First-principles data

GW (G0W0 from r2SCAN) predicts that a (100) slab of Ca3N2 (calcium nitride) (C2/m) (4.9 Å film) has a calculated band gap of 1.0 eV. In the lab, bulk Ca3N2 (α, anti-bixbyite, Ia-3) shows a band gap of 1.55 eV. r2SCAN+SOC predicts that VSn intermetallic (P6/mmm) has a calculated band gap of 0.0 eV. vdW-DF3-opt1 gives a (100) slab of RhAu8 intermetallic (I4/mmm) (8.6 Å film) a calculated band gap of 0.0 eV. HSE predicts that a (100) slab of CoAu3Cu2Sn6 intermetallic (C2/m) (6.5 Å film) has a calculated band gap of 0.0 eV. HSE06+D3(BJ) gives HfTi2Te5Se (Cc) a calculated band gap of 0.0 eV. r²SCAN gives a (100) surface slab of TlInSe (thallium indium selenide) (about 11 Å thick (on the ordered crystal's own axes), with Cs for the outermost Tl) a calculated band gap of 0.5 eV. PBEsol+SOC gives Na2LaSbS4 (P2/m) a calculated band gap of 1.3 eV. rVV10 gives Mo2Se3Te (C2/m) a calculated band gap of 0.6 eV. Measurements on Mo2Se3Te (alloy, P63/mmc) find an optical gap of 1.42 eV (1 layer, photoluminescence peak). r²SCAN predicts that a (11-20) slab of LaPdCuGa intermetallic (R3m) (8.7 Å film) has a calculated band gap of 0.0 eV. HSE gives ZnAl2O4 spinel a calculated band gap of 6.0 eV. HSE gives a (010) film of TiCoNi2Al2 (about 12 Å thick (on the ordered crystal's own axes), with Ge for the outermost Al) a calculated band gap of 0.0 eV. BEEF-vdW gives Au8In2SnPbSb4 (Cmmm) a calculated band gap of 0.0 eV.